crystal & symmetry & case & method & remark & result & observed \\
\hline
HYO2 & Pmn21 & - & PBE & - & volume 11.8 Å³/atom & - \\
TlBPAs & R3m & -2% biaxial strain in the (11-20) plane & PET-OMAD-S (machine-learned potential) & - & volume 19.3 Å³/atom & - \\
Sr₂FeTeO₆ & I4/m & - & PBEsol & doubtful & density of states within about 0.2 eV of the Fermi level 0.218 states/eV per atom; spin polarisation near the Fermi level -86.16 % & - \\
ordered In₀.₆Al₀.₄P & R3m & -1.2% biaxial strain in the (0001) plane & GFN1-xTB (tight binding) & - & energy relative to the unstrained cell 2.919 meV/atom; mean in-plane stress, positive in tension -1.595 GPa & - \\
TiWO₅ & Pmn2₁ & - & RPBE & - & formation energy -2.37 eV/atom & - \\
YSc2In2N5 & R3m & +1.5% uniaxial strain along [1-100] & rSCAN & - & computed band gap 1.14 eV & - \\
ordered W₀.₅Mo₀.₅O₃ & P4cc & -1.5% biaxial strain in the (100) plane, other dimensions held & PBEsol & - & computed band gap 0.84 eV & - \\
GaScO₃ & P3m1 & - & WC & - & computed smallest direct gap 2.523 eV & - \\
CrMoO₆ & P4mm & - & PBE & - & formation energy -1.69 eV/atom & - \\
rhombohedral AlF₃ & - & +2.25% shear strain between [1-100] and [11-20] & PBEsol & without LO-TO splitting & highest zone-center phonon 694 cm-1 & - \\
Sn₂SH₂ & C2/m & - & rev-vdW-DF2 & - & lowest optical phonon at the zone centre (negative if imaginary) 42.01 cm⁻¹ & - \\
In₄AlGaAs₂Sb₄ & Cm & - & PBEsol & - & lattice constant a 7.633 Å; lattice constant b 13.28 Å; lattice constant c 7.635 Å; density 5.437 g/cm³; mean distance to the nearest neighbour 2.613 Å; β of the conventional cell 109.7 ° & - \\
NaAu₃O₂ & P3̄m1 & - & PBE & without LO-TO splitting & highest zone-center phonon 523 cm-1 & - \\
BaEuNi₄P₄ & C2/m & +2.4% biaxial strain in the (100) plane & PBEsol & - & computed band gap 0.00 eV & - \\
La4Y2O9 & R3 & +1% biaxial strain in the (0001) plane & PBEsol & - & energy relative to the unstrained cell 2.277 meV/atom; mean in-plane stress, positive in tension 2.416 GPa & - \\
Ti₄Al₂CN & P3̄m1 & - & PBE & - & formation energy -0.97 eV/atom & - \\
ordered FeS₀.₅Se₀.₅ & - & 2D sheet, +1.5% uniaxial strain along a shortest lattice vector & PET-OMat-S+D3(BJ) (machine-learned potential) & - & energy relative to the unstrained cell 0.877 meV/atom; uniaxial stress, positive in tension 0.622 N/m & - \\
Al₂NP & P4̄m2 & - & PBE+D3(BJ) & - & volume 14.7 Å³/atom & - \\
LiCoAs & P4/nmm & - & AM05 & - & computed band gap 0.00 eV & - \\
2H delafossite CuAlO₂ & - & - & PBEsol & - & bulk modulus 182 GPa & CuAlO2 (R-3m): bulk modulus = 200 GPa (high-pressure X-ray diffraction) \\
CsAuSe & Cmcm & +0.75% biaxial strain in the (001) plane & WC & - & computed band gap 1.61 eV & - \\
ordered Sn₀.₅Ge₀.₅O₂ & Cmmm & -2% biaxial strain in the (001) plane & HSE06@PBE & - & computed smallest direct gap 2.574 eV & - \\
MoSb & P6₃/mmc & - & PBEsol & doubtful & mean distance to the nearest neighbour 2.701 Å; mean distance from the Mo site to its 8 nearest neighbours 2.754 Å & - \\
WN & P6₃/mmc & - & PBE & - & formation energy -0.19 eV/atom & WN (δ, WC-type, P-6m2): formation enthalpy = -24.5 kJ/mol, or -0.127 eV/atom (298 K) \\